Computed values

Calculations on a sheet of FeCl2 (two layers, parallel, Cl over Cl) with rev-vdW-DF2 yield a magnetization M of 1.33 μB/atom. Calculations on VFe2Ni2 [C2/m] with DFT-PBEsol (remark: not the ground state; doubtful) yield a magnetization M of 0.76 μB/atom. Experiment gives UCuP2 (I4/mmm) a net moment of 0.245 μB/atom (by magnetic measurements, on a single crystal). Calculations on UCuP2 [P4/nmm] with HISS yield a magnetization M of 0.53 μB/atom. Calculations on TiNbCo4 [F-43m] (1 + 1 superlattice) with DFT-PBEsol yield a magnetization M of 0.20 μB/atom. Experiment gives Mn2CoGa (F-43m) a saturation moment per atom of 0.525 μB (5 K, magnetometry). Calculations on Mn2CoGa [F-43m] with DFT-PBEsol (remark: doubtful) yield a magnetization M of 0.50 μB/atom. With DFT-HSE06, we obtain for TaMnO2F4 [P4/mmm] (1 + 1 superlattice) a magnetization M of 0.50 μB/atom. Calculations on YHoGa4 [F-43m] (1 + 1 superlattice) with DFT-PBEsol yield a magnetization M of 0.63 μB/atom. Calculations on CeGdNiZn3 [Pmm2] (1 + 1 superlattice) with v2-sregTM yield a magnetization M of 1.26 μB/atom. With DFT-PBEsol, we obtain for YErPd2As2P2 [P4mm] (1 + 1 superlattice) a magnetization M of 0.30 μB/atom. With DFT (LDA), we obtain for Rb2MnCl4 [I4/mmm] (remark: not the ground state) a magnetization M of 0.71 μB/atom. With DFT-r2SCAN, we obtain for Co2GaGe [Fm-3m] a magnetization M of 0.35 μB/atom. Calculations on MnMoIr6 [P-6m2] (1 + 1 superlattice) with DFT (LDA) yield a magnetization M of 0.28 μB/atom.